Calculated properties

## tetragonal scheelite BiVO4 (space group I41/a)
HSE06 results
computed minimum direct band gap: 3.37 eV

## Li2PtAl3O6 (space group R-3m)
r²SCAN results
mean interband contribution to Im ε between 800 and 2500 nm: 2.8
mean absorption cross section per unit volume of a small sphere in water at wavelengths from 700 to 1350 nm: 21.3 μm² per μm³
mean absorption cross section per unit volume of a small sphere in water at wavelengths from 400 to 700 nm: 14.1 μm² per μm³

## SnTaS$_2$ (space group P6$_3$/mmc, hexagonal)
PBEsol results
average volume per atom: 20 Å^3/atom
experiment: volume 20.49 Å³/atom (diffraction)

## LiCl (space group F-43m)
r²SCAN results
bulk modulus B: 26 GPa
experiment: LiCl (Fm-3m): bulk modulus 32.4 GPa

## La$_4$Bi$_3$ (space group I4/mmm, tetragonal)
r²SCAN+rVV10 results
ΔE$_f$: -1.1 eV atom⁻¹

## NaAgI$_2$ (space group P4/mmm, tetragonal)
r²SCAN results
ε$_{elec}$ from r2SCAN: 4.84

## La2NiOs3 (space group R-3m)
r²SCAN, at 300 K with vibrations results
mean atomic volume at T = 300 K (r²SCAN, lattice vibrations included): 18.74 Å^3/atom

## HfNb5 (space group P-3m1)
r²SCAN with the coupling to phonons results
electronic heat capacity coefficient γ$_{el}$ (r2SCAN functional): 61.72 mJ/(mol K²)